In experiments on HfPbO3 (perovskite, Pbam), the band gap is 3.4 eV (optical measurement). At the RPBE level, cubic perovskite HfPbO<sub>3</sub> shows a calculated band gap of 2.38 eV.
According to GW (G0W0 from PBE), Mg2PBr (P3m1) has a calculated band gap of 2.86 eV.
According to DFT-HSE06, AgScRb<sub>2</sub>Br<sub>6</sub> (Fm-3m) (+4.5% biaxial strain in the (111) plane, other dimensions held) has a calculated band gap of 4.05 eV.
According to HSE06@PBE, GaIn<sub>2</sub>P<sub>3</sub> (Imm2) has a calculated band gap of 1.78 eV.